First-principles data

γ-P3N5 [Imm2], -2.4% biaxial strain in the (001) plane by rSCAN => theoretical bandgap 3.19 eV; vs measured: P3N5 (amorphous): optical gap 5.1 eV (film, approximate value)
1T-PtSe2, 1 GPa by LDA => theoretical bandgap 0.00 eV; vs measured: PtSe2 (1T, P-3m1): band gap 0.62 eV (film, bilayer, scanning tunneling spectroscopy)
PbGeSi14 [P-42m], uniaxial strain ∥ [001]: +0.8% by HSE06 => theoretical bandgap 0.57 eV
LaAu2 [P6/mmm] by WC => theoretical bandgap 0.00 eV
OsO3 [Pm-3m] by optB88-vdW => theoretical bandgap 0.00 eV
AuSe [P63/mmc] by PBE+D3(BJ) => theoretical bandgap 0.00 eV; vs measured: AuSe (β, C2/m): band gap 0.7 eV (bulk)
In3GaTeSe3 [Pm], under biaxial strain of -1.5% in the (001) plane by PBE+D3(BJ) => theoretical bandgap 0.40 eV
HfSi2O6 [C222], +3.6% [100]/[001] shear strain by PBE => theoretical bandgap 5.08 eV
Na3As [P63/mmc], fixed Na3Sb cell by PBEsol+D4 => theoretical bandgap 0.00 eV
GaAl3N4 [Cm], -1.5% biaxial strain in the (001) plane, other dimensions held by HSE06@PBE => theoretical bandgap 5.12 eV; vs measured: Al0.75Ga0.25N (alloy, wurtzite, P63mc): band gap 5.25 eV (film, 300 K, deep-UV photoluminescence)
Ge3Si3N8 [P31c] by r2SCAN => theoretical bandgap 4.12 eV
In4SbBi3 [Pmma], Pmma order with 50% unlike pairs by HSE06 => theoretical bandgap 0.00 eV
BiSbSe2Cl2 [P21/m] by PBE => theoretical bandgap 1.39 eV
SnGe5Se6 [Pm], +1% biaxial strain in the (001) plane, other dimensions held by PBE => theoretical bandgap 0.15 eV
4H-Ge [P63/mmc], -1% biaxial strain in the (0001) plane by HSE06 => theoretical bandgap 0.64 eV
TaW5 [Cmmm] by PBEsol => theoretical bandgap 0.00 eV
ZnSiO3 ilmenite by rev-vdW-DF2 => theoretical bandgap 3.95 eV
TiSiP2I2 [Pm], 0.5 GPa by rev-vdW-DF2 => theoretical bandgap 0.00 eV
LiInS2 [Pmmm] by HSE06@PBE (remark: doubtful: the step to a band edge, which was taken from another method's bands, may not hold here) => theoretical bandgap 0.96 eV; vs measured: LiInS2 (orthorhombic, Pna21): band gap 3.57 eV
Cd4Hg2STe5 [P3m1], uniaxial strain ∥ [0001]: +2% by PBE => theoretical bandgap 0.00 eV
VCo3N [Pm-3m], +1.5% equibiaxial strain in (001), other strain components zero by PBEsol => theoretical bandgap 0.00 eV
GeMoCSn [R3m] by LDA => theoretical bandgap 0.00 eV
delafossite AgAlO2 [R-3m], uniaxial strain ∥ [0001]: -1.2% by HSE06@PBE => theoretical bandgap 2.95 eV; vs measured: unstrained AgAlO2 (R-3m): optical gap 3.6 eV (powder, diffuse reflectance)
8H-SiC [P63mc], started as P63mc (form 1) by GFN1-xTB (tight binding) => theoretical bandgap 2.16 eV; vs measured: band gap 2.86 eV (8H, indirect, exciton gap)